diamond cubic Si (space group Fd-3m) | vdW-DF2 | VRH shear modulus G: 60.78 GPa | Hill-averaged Young's modulus: 142.8 GPa | second-order elastic constant C44: 72.80 GPa | transverse sound velocity v_t of the polycrystalline aggregate: 5.328 km/s | Debye temperature derived from elastic moduli: 625.4 K; vs experiment: shear modulus = 66.5 GPa, Young's modulus = 160 GPa (diamond), C44 = 79.62 GPa (cubic, single crystal, 298 K), transverse speed of sound = 5845 m/s (diamond, 298 K), Debye temperature = 645 K (compiled low-temperature limit)
monoclinic HfSnGe3SiN8 (space group Pm) | optB88-vdW | theoretical VBM–CBM gap: 1.40 eV
tetragonal LaNbO4 (space group P-4m2) | r2SCAN meta-GGA | mass density: 6.505 g/cm³ | avg. NN distance r_NN: 2.154 Å | a: 3.619 Å | lattice constant c: 5.764 Å | La-site bond length averaged over the 4 nearest neighbours: 2.285 Å; vs experiment: LaNbO4 (monoclinic, C2/c): density = 5.906 g/cm³ (powder, X-ray density, XRD unit cell)
cubic RhAl3 (space group Pm-3m), uniaxial [111] strain of -2% | PET-OMat-S (machine-learned potential) | volume per atom: 14.4 A^3/atom
tetragonal SiPdGe (space group P4/nmm) | rSCAN (remark: doubtful: it includes the strain energy of another functional's geometry) | enthalpy of formation: 0.02 eV per atom
WHfS2Te2 (space group P-6m2) | PBE+D3(BJ) | mass density: 8.361 g/cm³ | avg. NN distance r_NN: 2.640 Å | a: 3.499 Å | lattice constant c: 12.77 Å | Hf-site bond length averaged over the 6 nearest neighbours: 2.554 Å
Ge3Si3N8 (space group C2), +1.5% biaxial strain in the (100) plane | PET-OMAD-S (machine-learned potential) | volume per atom: 10.6 A^3/atom
tetragonal TaNbRu2 (space group I4/mmm), at 7.5 GPa | DFT (PBE) | theoretical VBM–CBM gap: 0.00 eV
orthorhombic NaCr2O4 (space group Imma) | MS2 (remark: not the ground state) | largest atomic spin magnetic moment: 2.374 μB
Al3Te2S (space group P-3m1) | r2SCAN meta-GGA | enthalpy of formation: -0.27 eV per atom
tetragonal La2CuSi (space group P4/mmm) | MACE-MPA-0 (machine-learned potential) (remark: without LO-TO splitting) | maximum zone-center phonon frequency (no LO-TO splitting): 198 cm⁻¹
orthorhombic Ta2TiSi6 (space group C222) | DFT (PBE) | enthalpy of formation: -0.52 eV per atom
orthorhombic MnCoPtNi (space group Pmm2), +1% biaxial strain in (100), no Poisson relaxation | DFT-LDA | density of states within about 0.2 eV of the Fermi energy: 1.288 states/eV per atom | average v_F: 2.101 10⁵ m/s | spin polarization near the Fermi level: -9.09 % | largest atomic spin magnetic moment: 3.183 μB
Cr2O3 (space group R-3c), at 5 GPa | rev-vdW-DF2 | theoretical minimum direct band gap: 1.510 eV; vs experiment: Cr2O3 (corundum, R-3c): smallest direct gap = 3.2 eV (film, 300 K, UV-Vis-IR absorption)
tetragonal NaZnAs (space group P4/nmm), +2.25% biaxial strain in (001), no Poisson relaxation | HSE06@PBE | theoretical VBM–CBM gap: 1.12 eV
monoclinic Sc5AlN6 (space group C2/m) | DFT (PBEsol) (remark: doubtful: it includes the strain energy of another functional's geometry) | enthalpy of formation: -1.91 eV per atom
3C-SiC (space group F-43m) | PBEsol0 | theoretical VBM–CBM gap: 2.94 eV; vs experiment: band gap = 2.42 eV (2 K)
rhombohedral TiWCo4 (space group R-3m) | MACE-MPA-0 (machine-learned potential) | volume per atom: 12.3 A^3/atom
bcc Fe | DFT (PBE) | bulk elastic modulus: 191 GPa; vs experiment: bulk modulus = 170 GPa (293 K)
rhombohedral BaPbTeSe (space group R3m), uniaxial [0001] strain of +1% | DFT (PBE) | volume per atom: 36.7 A^3/atom
cubic Ba2ZrTiO6 (space group Fm-3m) | DFT (PBE) | volume per atom: 14.0 A^3/atom
Li3AgAuF5 (space group Imm2) | PBE+D3(BJ) | enthalpy of formation: -2.01 eV per atom
orthorhombic Hf3GeO8 (space group Cmmm), at 12 GPa | LAK | m_e*: 0.76 mₑ
hexagonal Cu3PBi (space group P-6m2) | PET-MAD-S 1.6 (machine-learned potential) | volume per atom: 19.5 A^3/atom